Calculated properties

LuAl3O6 (space group R3) (+2.25% biaxial strain in the (11-20) plane) was studied in mBJ (remark: doubtful), where its hole mass (harmonic mean over directions) equals 3.594 m_e.
Within PW91, NiWO4 (space group P2/c) is found to have a hole mass (harmonic mean over directions) of 2.357 m_e and a largest spin moment on one atom of 1.552 μB. In experiments on NiWO4 (P2/c), the ordered moment is 2.25 μB (for Ni, by neutron diffraction, on a single crystal).
NaLaSn2O6 (space group P4/mmm) was studied in GGA-PBE (remark: doubtful), where its hole mass (harmonic mean over directions) equals 2.062 m_e.
Within PBE+rVV10L, MoSSe (space group P-6m2) (+2.25% shear strain between [11-20] and [1-100]) is found to have a hole mass (harmonic mean over directions) of 0.903 m_e, an energy relative to the unstrained cell of 2.277 meV/atom and a shear stress of 1.670 GPa.
Within GGA-PBEsol, La4O3S3 (space group P2/m) (at 3 GPa) (remark: doubtful) is found to have a hole mass (harmonic mean over directions) of 0.623 m_e.
BaSrO2 (space group R-3m) (-1.5% biaxial strain in the (0001) plane) was studied in WC, where its hole mass (harmonic mean over directions) equals 1.097 m_e, its energy relative to the unstrained cell equals 4.373 meV/atom and its mean in-plane stress, positive in tension equals -2.566 GPa.
Within GGA-PBE, an isolated sheet of Bi2GaSbTe6 (on the lattice of Bi2InSbTe6) is found to have a hole mass (harmonic mean over directions) of 0.811 m_e.
Hf2SnSiO8 (space group Cmm2) (+1.5% biaxial strain in the (010) plane) was studied in PW91, where its hole mass (harmonic mean over directions) equals 2.048 m_e.
Within LDA+U, CuBiBr2I2 (space group P2/m) (remark: doubtful) is found to have a hole mass (harmonic mean over directions) of 0.808 m_e.
Al3PAsSb (space group P3m1) was studied in GGA-PBEsol, where its hole mass (harmonic mean over directions) equals 0.234 m_e.
ScNbO4 (space group Cmmm) (+3.6% shear strain between [100] and [001]) was studied in AM05, where its hole mass (harmonic mean over directions) equals 2.205 m_e, its energy relative to the unstrained cell equals 5.747 meV/atom and its shear stress equals 4.264 GPa.
Within GGA-PBEsol, Sc3Al2N5 (space group Immm) is found to have a hole mass (harmonic mean over directions) of 0.404 m_e, a shear modulus (Hill average) of 161.8 GPa and a Young's modulus (Hill average) of 392.2 GPa.
Within AM05, CaH12O6I2 (space group P321) (on the lattice of CaH12O6Br2) (remark: doubtful) is found to have a hole mass (harmonic mean over directions) of 0.774 m_e.
GeSn2N4 (space group P21/m) was studied in mBJ (remark: doubtful), where its hole mass (harmonic mean over directions) equals 3.759 m_e.
Within r²SCAN, B-Ta2O5 is found to have a hole mass (harmonic mean over directions) of 3.899 m_e.
Within GGA-PBEsol, Sr2ScNbO6 (space group C2/c) (remark: doubtful) is found to have a hole mass (harmonic mean over directions) of 1.989 m_e.
Within PBE+D3(BJ), ZrPtS4 (space group P2/m) (-3% biaxial strain in the (100) plane) is found to have a hole mass (harmonic mean over directions) of 0.529 m_e, an energy relative to the unstrained cell of 17.39 meV/atom and a mean in-plane stress, positive in tension of -4.704 GPa.
MgSiAs2O8 (space group Amm2) (-1% uniaxial strain along [010]) was studied in mBJ (remark: doubtful), where its hole mass (harmonic mean over directions) equals 3.617 m_e.
Pb7S4Se3 (space group R-3m) (+2.25% uniaxial strain along [0001], other dimensions held) was studied in GGA-PBE, where its hole mass (harmonic mean over directions) equals 0.154 m_e, its energy relative to the unstrained cell equals 3.192 meV/atom and its uniaxial stress, positive in tension equals 1.645 GPa.
Ga2Al2PAs3 (space group Cm) (+1% uniaxial strain along [100]) was studied in r²SCAN, where its hole mass (harmonic mean over directions) equals 0.218 m_e, its energy relative to the unstrained cell equals 0.920 meV/atom and its uniaxial stress, positive in tension equals 1.406 GPa.
Within PBE+D3(BJ), WMo3S8 (space group Imm2) (+0.5% biaxial strain in the (010) plane) is found to have a hole mass (harmonic mean over directions) of 0.668 m_e, an energy relative to the unstrained cell of 0.658 meV/atom and a mean in-plane stress, positive in tension of 1.414 GPa.
CaCO3 (space group Pnma) was studied in PBE+D3 (remark: doubtful), where its hole mass (harmonic mean over directions) equals 2.696 m_e.
Ga2AlN3 (space group Imm2) (+2% uniaxial strain along [010], other dimensions held) was studied in r2SCAN+rVV10+SOC, where its hole mass (harmonic mean over directions) equals 0.521 m_e, its energy relative to the unstrained cell equals 5.301 meV/atom and its uniaxial stress, positive in tension equals 7.605 GPa.
orthorhombic MgSiN2 (space group Pna21) (-0.8% biaxial strain in the (001) plane) was studied in GGA-PBE, where its hole mass (harmonic mean over directions) equals 1.458 m_e, its energy relative to the unstrained cell equals 1.809 meV/atom and its mean in-plane stress, positive in tension equals -3.248 GPa.